{"formula": "Li₄Mg", "sg": "C2/m", "case": "+3% biaxial strain in the (001) plane, other dimensions held", "xc": "MACE-MPA-0 (machine-learned potential)", "total energy per atom referenced to zero strain [meV/atom]": 5.667, "mean in-plane normal stress in the tension-positive convention [GPa]": 1.404}
{"formula": "BaSrTi2O6", "sg": "Amm2", "case": "+3% uniaxial strain along [010]", "xc": "rigid-ion Morse (force field)", "remark": "doubtful", "mean atomic volume [Å^3/atom]": 13}
{"formula": "MnFePt3Ni3", "sg": "P-4m2", "case": "-1.5% biaxial strain in the (001) plane", "xc": "PBE", "mean atomic volume [Å^3/atom]": 13}
{"formula": "Sb₂GaAs₃", "sg": "P3m1", "case": "on the lattice of In2GaAs3", "xc": "PBEsol", "average nearest-neighbor distance ⟨dNN⟩ [Å]": 2.570, "mean Sb-site bond distance (CN = 4) [Å]": 2.673}
{"formula": "WCrAlC", "sg": "P63mc", "xc": "PBEsol", "mass per unit volume [g cm⁻³]": 9.501, "average nearest-neighbor distance ⟨dNN⟩ [Å]": 2.167, "cell parameter a [Å]": 2.912, "lattice parameter c [Å]": 13.08, "mean W-site bond distance (CN = 3) [Å]": 2.107}
{"formula": "ordered Cd₀.₅Hg₀.₅S₀.₅Se₀.₅", "sg": "R3m", "case": "+0.8% uniaxial strain along [0001]", "xc": "LAK", "mean atomic volume [Å^3/atom]": 29}
{"formula": "Ba4Mg2In2Si3Ge", "sg": "Fmm2", "case": "+0.5% uniaxial strain along [001]", "xc": "optB88-vdW", "calculated energy gap [eV]": 0.0}
{"formula": "ordered W₀.₅Mo₀.₅O₃", "case": "freestanding sheet, +1.5% biaxial strain in its plane", "xc": "PBEsol", "calculated energy gap [eV]": 0.0}
{"formula": "HfGeSi₂O₈", "sg": "P3m1", "case": "at 4.5 GPa", "xc": "r2SCAN", "hole effective mass (harmonic mean over directions) [m0]": 1.711}
{"formula": "SbVCl4I4", "sg": "Pmmm", "xc": "PBEsol", "net spin moment [Bohr magnetons per atom]": 0.1}
{"formula": "AlB₃N₄", "sg": "Pmm2", "xc": "PBE0@PBE", "calculated energy gap [eV]": 5.3}
{"formula": "AlB5As6", "sg": "Amm2", "xc": "rev-vdW-DF2", "formation energy [eV/atom]": 0.5}
{"formula": "ordered CuInS₁.₅Se₀.₅", "sg": "C2", "case": "-0.5% uniaxial strain along [010]", "xc": "PET-OMAD-S+D3(BJ) (machine-learned potential)", "mean atomic volume [Å^3/atom]": 21}
{"formula": "InPS₄", "sg": "I-4", "xc": "r2SCAN", "K0 [GPa]": 22}
{"formula": "Co₂NiCu", "sg": "P-6m2", "xc": "LDA", "net spin moment [Bohr magnetons per atom]": 1.0}
{"formula": "CsCl-type YMg", "xc": "PBEsol", "mass per unit volume [g cm⁻³]": 3.544, "average nearest-neighbor distance ⟨dNN⟩ [Å]": 3.254, "cell parameter a [Å]": 3.757, "mean Mg-site bond distance (CN = 8) [Å]": 3.254, "experimental value": "a = 3.79 Å (CsCl type, 298 K)"}
{"formula": "HfSi₆C₇", "sg": "R3m", "xc": "SevenNet-0+D3(BJ) (machine-learned potential)", "c44 [GPa]": 44.09, "Poisson's ratio (Voigt–Reuss–Hill average)": 0.338, "longitudinal wave speed cL in a polycrystal [km/s]": 8.377, "transverse acoustic velocity vT in polycrystalline form [km/s]": 4.145, "Debye characteristic temperature from elastic data [K]": 623.7}
{"formula": "Hf₅N₅O₂", "sg": "C2/m", "xc": "rSCAN", "mean atomic volume [Å^3/atom]": 11}
{"formula": "Hf5S6Se4", "sg": "P3m1", "case": "+1% biaxial strain in the (0001) plane", "xc": "PBE+D3(BJ)", "mean atomic volume [Å^3/atom]": 23}
{"formula": "ordered In₀.₅GaAl₀.₅O₃", "sg": "Cm", "case": "+0.8% biaxial strain in the (001) plane", "xc": "MACE-MPA-0 (machine-learned potential)", "total energy per atom referenced to zero strain [meV/atom]": 1.297, "mean in-plane normal stress in the tension-positive convention [GPa]": 2.219}
{"formula": "IrNiGeSi", "sg": "Pm", "xc": "PET-MAD-S 1.6 (machine-learned potential)", "mean atomic volume [Å^3/atom]": 14}
{"formula": "NiCu7", "sg": "C2/m", "case": "+1.2% biaxial strain in the (001) plane", "xc": "PET-OMat-S (machine-learned potential)", "total energy per atom referenced to zero strain [meV/atom]": 2.897, "mean in-plane normal stress in the tension-positive convention [GPa]": 3.225}
{"formula": "hexagonal CdTe", "xc": "PBE", "cell parameter a [Å]": 4.672, "lattice parameter c [Å]": 7.662, "mass per unit volume [g cm⁻³]": 5.503, "average nearest-neighbor distance ⟨dNN⟩ [Å]": 2.864, "distance from cadmium to the closest atom in its first coordination shell [Å]": 2.864, "d_max from Cd to its first coordination shell [Å]": 2.869, "experimental value": "a = 4.57, c = 7.47 Å, density = 5.9 g/cm³ (wurtzite, 300 K)"}
{"formula": "In₃PAs₂", "sg": "Pmm2", "case": "+1% biaxial strain in the (001) plane", "xc": "GFN1-xTB (tight binding)", "lowest zone-centre optic mode frequency (negative when imaginary) [cm⁻¹]": 18.39}
{"formula": "Ge2BiGaTe5", "sg": "R3m", "xc": "PET-OMat-S (machine-learned potential)", "remark": "doubtful: it includes the strain energy of another functional's geometry", "formation energy [eV/atom]": -0.1}
{"formula": "AgCuAl2", "sg": "Cm", "case": "+0.8% uniaxial strain along [001]", "xc": "PBE", "N(E) within ~0.2 eV of EF [states/eV per atom]": 0.330, "average band velocity magnitude at EF [10⁵ m/s]": 9.875, "total energy per atom referenced to zero strain [meV/atom]": 0.331, "uniaxial stress σ (positive in tension) [GPa]": 0.619}
{"formula": "RbC₈", "sg": "P6/mmm", "case": "+1.5% biaxial strain in the (0001) plane", "xc": "CHGNet 0.3.0 (machine-learned potential)", "remark": "doubtful: it relaxed to a cell whose proportions differ from the given one's by over 8%", "mean atomic volume [Å^3/atom]": 15}
{"formula": "body-centered cubic Al", "xc": "PBE", "N(E) within ~0.2 eV of EF [states/eV per atom]": 0.432, "E − E_hcp [meV/atom]": 64.49}
{"formula": "Rb₂AgInF₆", "sg": "Fm-3m", "case": "on the lattice of Cs2AgInF6", "xc": "PBEsol", "me* [m0]": 0.45}
{"formula": "ordered HgS₀.₅Te₀.₅", "sg": "P4/mmm", "xc": "PBE", "average band velocity magnitude at EF [10⁵ m/s]": 6.257}
{"formula": "Rb₂VPAs", "sg": "Immm", "xc": "PBE", "remark": "doubtful: it includes the strain energy of another functional's geometry", "formation energy [eV/atom]": -0.1}
{"formula": "ScLuO₃", "sg": "P3m1", "case": "+2.4% biaxial strain in the (0001) plane", "xc": "PBE", "mean in-plane normal stress in the tension-positive convention [GPa]": 6.522}